| Formula | Symmetry | Theory | Calculated band gap [eV] | measured |
|---|---|---|---|---|
| weberite Ca2Sb2O7 | - | HSE | 3.78 | band gap = 4.02 eV |
| Sc2O3 | R-3c | GW (G₀W₀@r²SCAN) | 6.81 | Sc2O3 (cubic, Ia-3): band gap = 6.0 eV |
| hexagonal La2O3 | No. 164 | HSE | 5.29 | band gap = 5.5 eV (optical edge) |
| Mg4HgAl2Te8 | No. 119 | QSGW | 2.50 | - |
| ordered Mg0.25Hg0.5Zn0.25S | No. 31 | HSE | 1.90 | - |
| ordered In0.75Ga0.25N | No. 121 | HSE | 0.93 | - |
| MgVO2 | No. 141 | HSE | 2.86 | - |
| Mg3Al2SnTe8 | No. 81 | HSE | 1.35 | - |
| Sc6Al2O | Fm-3m | BEEF-vdW | 0.00 | - |
| ScAl7O12 | No. 148 | r²SCAN | 5.08 | - |
| ordered BaHf0.5Ti0.5O3 | No. 225 | HSE | 3.99 | BaHf0.5Ti0.5O3 (alloy, amorphous): optical gap = 4.6 eV (film, direct allowed transition fit, spectroscopic ellipsometry) |
| Na4AlSi7ON11 | P31 | HSE | 5.37 | - |
| ScAlO3 perovskite | - | HSE | 6.57 | - |
| Ca2NH | Fd-3m | GW (G₀W₀@r²SCAN) | 2.88 | - |
| GaAl5O9 | No. 147 | r²SCAN | 6.04 | - |
| Bi2Ir2O7 pyrochlore | - | r²SCAN | 0.00 | band gap = 0 eV (a metal, no gap) |
| NH4NaLi2Lu3Be2F17 | No. 146 | HSE | 8.81 | - |
| Sc6Mg2N | No. 225 | r²SCAN | 0.00 | - |
| beta-NaFeO2-type CdGeN2 | - | r²SCAN | 1.45 | - |
| Hf6ZrSnO16 | No. 111 | G0W0 with spin-orbit coupling | 6.66 | - |
| TlInTeO6 | P321 | HSE | 1.89 | - |
| CaIr2Be3 | No. 191 | GGA-PBEsol | 0.00 | - |
| PbMg2O4 | No. 91 | DD-r²SCANH with spin-orbit coupling | 3.95 | - |